Simulation summary

In the lab, PbSe (Fm-3m) shows a zone-centre TO phonon of 44 cm⁻¹ (NaCl type, 77 K). According to GGA-PBE, rock-salt PbSe (remark: without LO-TO splitting) has a highest phonon wavenumber at q = 0 (without LO–TO splitting) of 26 cm^-1.
At the GGA-PBEsol level, Zn2SSe (space group R3m) (remark: without LO-TO splitting) shows a highest phonon wavenumber at q = 0 (without LO–TO splitting) of 301 cm^-1.
According to GFN1-xTB (tight binding), a sheet of MoSe2 (+0.5% biaxial strain in its plane) (remark: without LO-TO splitting) has a highest phonon wavenumber at q = 0 (without LO–TO splitting) of 300 cm^-1.
According to PET-OMat-S (machine-learned potential), Cu3In3Sb2 (space group Pmm2) (remark: without LO-TO splitting) has a highest phonon wavenumber at q = 0 (without LO–TO splitting) of 212 cm^-1.
At the PET-MAD-S 1.6 (machine-learned potential) level, ordered Hf0.5Ti0.5Ir2 (space group F-43m) (remark: without LO-TO splitting) shows a highest phonon wavenumber at q = 0 (without LO–TO splitting) of 294 cm^-1.
At the SevenNet-0 (machine-learned potential) level, Pb3V10Si3 (space group P-62m) (remark: without LO-TO splitting) shows a highest phonon wavenumber at q = 0 (without LO–TO splitting) of 413 cm^-1.
According to EAM (force field), Co6MoTi (space group P4/mmm) (remark: without LO-TO splitting) has a highest phonon wavenumber at q = 0 (without LO–TO splitting) of 320 cm^-1.
At the GGA-PBE level, ordered Cd0.5Zn0.5As2 (space group F222) (remark: without LO-TO splitting) shows a highest phonon wavenumber at q = 0 (without LO–TO splitting) of 245 cm^-1.
According to GGA-PBE, 1T-PtTe2 ((10-10) plane strained biaxially by -1.5%) (remark: without LO-TO splitting) has a highest phonon wavenumber at q = 0 (without LO–TO splitting) of 166 cm^-1.
In experiments on SrC2 (I4/mmm), the highest zone-centre phonon is 1847 cm⁻¹ (powder, Raman). According to GGA-PBE, CaC2-type SrC2 (remark: without LO-TO splitting) has a highest phonon wavenumber at q = 0 (without LO–TO splitting) of 1857 cm^-1.
According to GGA-PBEsol, a sheet of GeSe (-1.5% biaxial strain in its plane) (remark: without LO-TO splitting) has a highest phonon wavenumber at q = 0 (without LO–TO splitting) of 234 cm^-1.
According to MACE-MPA-0 (machine-learned potential), InY2BN4 (space group Cm) (remark: without LO-TO splitting) has a highest phonon wavenumber at q = 0 (without LO–TO splitting) of 1593 cm^-1.
According to PET-OMAD-S (machine-learned potential), WZr3Ge3Si5 (space group P2) (remark: without LO-TO splitting) has a highest phonon wavenumber at q = 0 (without LO–TO splitting) of 381 cm^-1.
According to r²SCAN, phoenicochroite (Pb2CrO5) (+0.8% uniaxial strain parallel to [100]) (remark: without LO-TO splitting) has a highest phonon wavenumber at q = 0 (without LO–TO splitting) of 906 cm^-1.
At the GGA-PBEsol level, Cu2GaAlO4 (space group P-3m1) (remark: without LO-TO splitting) shows a highest phonon wavenumber at q = 0 (without LO–TO splitting) of 779 cm^-1.
According to PBE+D3, HAsS3 (space group R-3) (remark: without LO-TO splitting) has a highest phonon wavenumber at q = 0 (without LO–TO splitting) of 929 cm^-1.
At the PET-OMat-S (machine-learned potential) level, Mo2TaTi (space group P4/mmm) (fixed TiTaRu2 cell) (remark: without LO-TO splitting) shows a highest phonon wavenumber at q = 0 (without LO–TO splitting) of 306 cm^-1.
At the MACE-MPA-0 (machine-learned potential) level, Ga2AlNAs2 (space group Imm2) (remark: without LO-TO splitting) shows a highest phonon wavenumber at q = 0 (without LO–TO splitting) of 409 cm^-1.
When Si (diamond, Fd-3m) is measured, the highest zone-centre phonon is 15.56 THz (Raman spectroscopy). At the PET-OMat-S (machine-learned potential) level, beta-tin Si (space group I41/amd) (remark: without LO-TO splitting) shows a highest phonon wavenumber at q = 0 (without LO–TO splitting) of 314 cm^-1.
According to GGA-PBE, 1T-PdTe2 ((0001) plane strained biaxially by +3.6%) (remark: without LO-TO splitting) has a highest phonon wavenumber at q = 0 (without LO–TO splitting) of 162 cm^-1.
At the DFT-LDA level, NiScP (space group F-43m) (remark: without LO-TO splitting) shows a highest phonon wavenumber at q = 0 (without LO–TO splitting) of 328 cm^-1.
At the MACE-MPA-0 (machine-learned potential) level, CdAgZn2 (space group Fm-3m) (remark: without LO-TO splitting) shows a highest phonon wavenumber at q = 0 (without LO–TO splitting) of 125 cm^-1.
At the PBE+D3(BJ) level, ordered Cd0.5Zn0.5O (space group Pmc21) ((010) plane strained biaxially by +1.5%) (remark: without LO-TO splitting) shows a highest phonon wavenumber at q = 0 (without LO–TO splitting) of 530 cm^-1.
According to GGA-PBE, Bi2Pt2ZrSr (space group R3m) (remark: without LO-TO splitting) has a highest phonon wavenumber at q = 0 (without LO–TO splitting) of 200 cm^-1.